First-principles data

With r²SCAN, we obtain for rhombohedral magnesium sulfide [R3m, no. 160] an atomic volume of 22.7 Å³/atom. Experimentally, MgS (Fm-3m) has a volume of 17.61 Å³/atom (diffraction). With PBEsol, we obtain for orthorhombic AgInSTe [I212121, no. 24] an atomic volume of 28.0 Å³/atom. Calculations on cubic NaAg3HfS4 [P-43m, no. 215] with MACE-MPA-0 (machine-learned potential) yield an atomic volume of 26.1 Å³/atom. With PBEsol, we obtain for ω-niobium [P6/mmm, no. 191] an atomic volume of 17.8 Å³/atom. In experiments on Nb (Im-3m), the volume is 17.98 Å³/atom (diffraction). With HSE06, we obtain for Sc2N [I41/amd] an atomic volume of 15.9 Å³/atom. With HSE12s, we obtain for hexagonal Hf2PbN [P63/mmc, no. 194] an atomic volume of 17.2 Å³/atom. Calculations on orthorhombic magnesium selenate [Cmcm, no. 63] with PBEsol yield an atomic volume of 12.2 Å³/atom. Calculations on trigonal GaAl2N3 [P-3m1, no. 164] (at p = 2 GPa) with r²SCAN yield an atomic volume of 8.6 Å³/atom. Calculations on orthorhombic ordered Sn0.1Ge0.3Si0.6 [Imm2, no. 44] (-3% (100) biaxial strain) with PBEsol yield an atomic volume of 21.2 Å³/atom. Calculations on trigonal In5AlP5As [P3m1, no. 156] with PBEsol yield an atomic volume of 25.0 Å³/atom. Calculations on tetragonal RhNi [P4/mmm, no. 123] with PBEsol yield an atomic volume of 12.0 Å³/atom. With PET-OMAD-S (machine-learned potential), we obtain for cubic ordered Ba0.75Ca0.25Se [Pm-3m, no. 221] an atomic volume of 33.2 Å³/atom. Calculations on cubic Hf4N [Pm-3m, no. 221] with HSE06 yield an atomic volume of 18.3 Å³/atom. Calculations on tetragonal TaPd2In [P4/mmm, no. 123] with MACE-MPA-0 (machine-learned potential) yield an atomic volume of 17.3 Å³/atom. With SevenNet-l3i5+D3(BJ) (machine-learned potential), we obtain for orthorhombic Sr2ZnO3 [Imm2, no. 44] (remark: doubtful) an atomic volume of 14.9 Å³/atom. Calculations on cubic Rh6SnSb [Fm-3m, no. 225] with mBEEF yield an atomic volume of 14.8 Å³/atom. Calculations on tetragonal Sn2PbSi5 [P-42m, no. 111] (uniaxial strain ∥ [001]: -0.75%) with r²SCAN yield an atomic volume of 25.7 Å³/atom. With r2SCAN+D3(BJ)-ATM+SOC, we obtain for tetragonal Ru2Ga3 [I4/mmm, no. 139] an atomic volume of 13.7 Å³/atom. Calculations on CaZnBiH [P3m1] with MS0 yield an atomic volume of 20.7 Å³/atom. Calculations on rhombohedral MgSc2SnO6 [R3, no. 146] (at p = 4 GPa) with LDA yield an atomic volume of 10.9 Å³/atom. Calculations on hexagonal YPdP [P63/mmc, no. 194] (+1% (0001) biaxial strain) with PET-OMat-S (machine-learned potential) yield an atomic volume of 19.2 Å³/atom. Calculations on tetragonal B5N4Sb [I-4, no. 82] with PET-OMAD-S (machine-learned potential) yield an atomic volume of 7.9 Å³/atom. Calculations on orthorhombic TiTaWMo [Cmm2, no. 35] with EAM (force field) yield an atomic volume of 16.7 Å³/atom. With HSE12, we obtain for rhombohedral zinc silicon arsenide [R3m, no. 160] (+1% (11-20) biaxial strain) an atomic volume of 22.2 Å³/atom. Calculations on hexagonal Zr6PtSb2 [P-62m, no. 189] with r²SCAN yield an atomic volume of 22.0 Å³/atom. With r²SCAN, we obtain for orthorhombic BaCaZnS3 [Cmcm, no. 63] an atomic volume of 24.6 Å³/atom. Calculations on rhombohedral SrNiCu2 [R3m, no. 160] with N12 yield an atomic volume of 18.8 Å³/atom. Calculations on hexagonal CaRhAl [P-62m, no. 189] with r²SCAN yield an atomic volume of 19.0 Å³/atom. Calculations on orthorhombic Pt5RuGe2Si [Amm2, no. 38] with PBEsol yield an atomic volume of 14.9 Å³/atom. With SevenNet-l3i5+D3(BJ) (machine-learned potential), we obtain for monoclinic MgZnHgO3 [P2/m, no. 10] an atomic volume of 12.1 Å³/atom. Calculations on cubic ZrPdSn [F-43m, no. 216] (+1% (111) biaxial strain) with PET-MAD-S 1.6 (machine-learned potential) yield an atomic volume of 21.6 Å³/atom. When unstrained ZrPdSn (F-43m) is measured, the volume is 21.05 Å³/atom (diffraction). Calculations on Sc2Al2GeO8 [C2/m] with rigid-ion Morse (force field) yield an atomic volume of 10.6 Å³/atom.